Simulation summary

crystal & symmetry & case & method & remark & formation energy [eV per atom] & expt. \\
\hline
cubic barium aluminum tantalate (Ba2AlTaO6) & Fm-3m & - & PBEsol & - & -3.08 & - \\
orthorhombic Ga2PN & Ima2 & ordered C2 structure & SCAN & doubtful: it includes the strain energy of another functional's geometry & -0.27 & - \\
trigonal HfSeTe & P3m1 & - & LAK & doubtful: it includes the strain energy of another functional's geometry & -1.11 & - \\
orthorhombic Ge2ZrSiO6 & Pmm2 & - & r²SCAN & - & -2.20 & - \\
orthorhombic PdCo4 & Cmcm & - & PBE & - & 0.02 & - \\
Al6P2As3Sb & P3m1 & - & PBEsol & - & -0.24 & - \\
trigonal HfSi2C3 & P3m1 & - & PBE & - & -0.13 & - \\
hexagonal perovskite barium vanadium trisulfide & - & - & PBE & - & -1.40 & - \\
TaMo3Se8 & Imm2 & - & r2SCAN+rVV10 & doubtful: it includes the strain energy of another functional's geometry & -0.78 & - \\
monoclinic SnPSe3 & P21/c & - & MACE-MPA-0 (machine-learned potential) & - & -0.27 & - \\
trigonal WVSe2Te2 & P3m1 & - & PBE & doubtful: it includes the strain energy of another functional's geometry & -0.35 & - \\
orthorhombic diplatinum silicide (Pt2Si) & Pnnm & - & AM05 & doubtful: it includes the strain energy of another functional's geometry & -0.50 & Pt2Si (I4/mmm): formation enthalpy = -190 kJ/mol (298.15 K, calorimetry) \\
trigonal GaIn5N6 & P3m1 & - & LDA & - & -0.45 & - \\
AlSc3O6 & Cm & - & PBE & - & -3.30 & - \\
trigonal PbGeBr6 & P312 & - & rev-vdW-DF2 & - & -0.82 & - \\
rhombohedral PbCs2Cl3I3 & R3m & - & PET-OMat-S (machine-learned potential) & - & -1.24 & - \\